cubic Mg3LaMn4O12 (space group No. 204) by PBE+U -> largest local spin magnetic moment μ_spin 3.390 μ_B
monoclinic Mg2GeSiN4 (space group No. 4), ε_biax = +0.5% in the (010) plane by GGA-PBEsol -> harmonic mean of the directional hole effective masses 1.583 m₀, total energy per atom referenced to zero strain 0.577 meV atom⁻¹, ⟨σ_∥⟩ (tension positive) 1.779 GPa
InSbTe3, ultrathin sheet by GGA-PBEsol (remark: doubtful) -> density of states within about 0.2 eV of the Fermi energy 0.071 states/eV per atom
Si5Ge3 (space group P-43m) by GW (G₀W₀@PBE) -> calculated energy band gap 0.9 eV
V3B4 (space group Immm), +1.6% biaxial strain in the (001) plane by GGA-PBEsol -> lattice parameter along the a axis 3.013 angstrom, cell parameter along the b axis 3.063 angstrom, lattice parameter c 13.07 angstrom, density ρ 5.399 g cm⁻³, mean NN distance 1.958 angstrom, minimum first-shell coordination distance d_min of B 1.722 angstrom; vs experimental value: V3B4 (Immm): a = 2.982, b = 3.06, c = 13.225 Å (295 K, diffraction, on the paper's own axes); unstrained V3B4 (Immm): density 5.427 g/cm³ (X-ray density)
CsRbZrCl6 (space group F-43m), -0.8% uniaxial strain along [110] by PET-OMAD-S (machine-learned potential) -> average volume per atom 30 Å3/atom
SiH4 (space group Cmcm) by DFT-LDA -> density of states within about 0.2 eV of the Fermi energy 0.124 states/eV per atom
CuPt-type In0.5Ga0.5As, ε_biax = +3.6% in the (0001) plane by GGA-PBEsol -> average volume per atom 27 Å3/atom
trigonal Cd6S3SeTe2 (space group No. 156) by DFT-LDA (remark: doubtful: it includes the strain energy of another functional's geometry) -> formation energy from the elements -0.5 eV per atom
Pb4C3Ge (space group P63mc) by LAK -> density of states within about 0.4 eV of the Fermi energy 0.215 states/eV per atom
trigonal GaAl2N3 (space group No. 156), ε_biax = +1% in the (0001) plane by GGA-PBE -> average volume per atom 11 Å3/atom
trigonal Ga3Al2InN3P3 (space group No. 157) by GGA-PBE -> lattice parameter along the a axis 6.175 angstrom, lattice parameter c 5.921 angstrom, density ρ 4.356 g cm⁻³, mean NN distance 2.098 angstrom, minimum first-shell coordination distance d_min of N 1.991 angstrom, longest center-to-vertex distance in the N coordination polyhedron 2.005 angstrom
tetragonal Mn6SnGeC2 (space group No. 123), +2% uniaxial strain parallel to [001] by GGA-PBE -> average lateral strain -0.337 %
trigonal Hf3TaSe7Te (space group No. 156) by GGA-PBEsol (remark: doubtful: it includes the strain energy of another functional's geometry) -> formation energy from the elements -1.1 eV per atom
tetragonal V4Zn5 (space group No. 139), (001)-plane biaxial strain: +1.6%, cell clamped out of plane by GGA-PBEsol -> calculated energy band gap 0.0 eV
stannite Cu2ZnGeS4 (space group No. 121), at a pressure of 4 GPa by GGA-PBEsol -> calculated energy band gap 0.6 eV; vs experimental value: Cu2ZnGeS4 (stannite, I-42m) at ambient pressure: band gap 2.25 eV (300 K, direct)
cubic SrTiO3 (space group Pm-3m) by PW91 (remark: doubtful: it includes the strain energy of another functional's geometry) -> relative energy vs. the R3m polymorph 0.86 meV atom⁻¹
rhombohedral ordered GeS0.5Se0.5 (space group No. 166) by GGA-PBE -> lattice parameter along the a axis 3.917 angstrom, lattice parameter c 19.17 angstrom, density ρ 5.012 g cm⁻³, mean NN distance 2.750 angstrom, minimum first-shell coordination distance d_min of Se 2.808 angstrom, longest center-to-vertex distance in the Se coordination polyhedron 2.808 angstrom
KNaH4N2 (space group Pm), at 3 GPa by GGA-PBE -> average volume per atom 11 Å3/atom
monoclinic RuCoAl2 (space group No. 4), (100)-plane biaxial strain: +3%, cell clamped out of plane by PET-OMAD-S (machine-learned potential) -> total energy per atom referenced to zero strain 27.89 meV atom⁻¹, ⟨σ_∥⟩ (tension positive) 10.82 GPa
orthorhombic Ca2In (space group No. 62), ε_biax = +1% in the (001) plane by GGA-PBEsol -> longest center-to-vertex distance in the Ca coordination polyhedron 3.951 angstrom, out-of-plane strain normal to (001) -0.595 %
cubic TaMnRuAl (space group No. 216) by RPBE -> average volume per atom 14 Å3/atom
tetragonal ordered Ga0.5Al0.5Sb (space group No. 115) by GGA-PBE (remark: without LO-TO splitting) -> highest-frequency Γ mode without LO–TO splitting 315 cm⁻¹
trigonal Ti4Mo2CN (space group No. 164) by GGA-PBE -> formation energy from the elements -0.6 eV per atom
orthorhombic Nb2CrSi6 (space group No. 21) by GGA-PBE -> lowest Γ-point phonon frequency excluding acoustic modes (imaginary reported as negative) 153.8 cm⁻¹
orthorhombic TaVO5 (space group No. 31) by GGA-PBE -> calculated direct gap E_g,dir 1.791 eV
monoclinic As2SeTe2 (space group No. 12) by PBE+D3 (remark: doubtful: it includes the strain energy of another functional's geometry) -> formation energy from the elements 0.0 eV per atom
tetragonal LaScAl2O6 (space group No. 123) by GGA-PBEsol (remark: doubtful: it includes the strain energy of another functional's geometry) -> formation energy from the elements -3.1 eV per atom
orthorhombic TiCoNi2Si8 (space group No. 65) by PET-OMat-S (machine-learned potential) -> bulk modulus 132 GPa
perovskite TiFeO3 by GGA-PBEsol (remark: not the ground state) -> average volume per atom 10 Å3/atom; vs experimental value: TiFeO3 (R-3): volume 10.53 Å³/atom (diffraction)
rhombohedral Ti8C5 (space group No. 166), ε_biax = +3% in the (0001) plane by r2SCAN meta-GGA -> out-of-plane strain normal to (0001) -1.531 %
3R graphite (C), R-3m starting geometry (form 2) by GFN1-xTB (tight binding) -> relative energy vs. the P63/mmc polymorph -0.01 meV atom⁻¹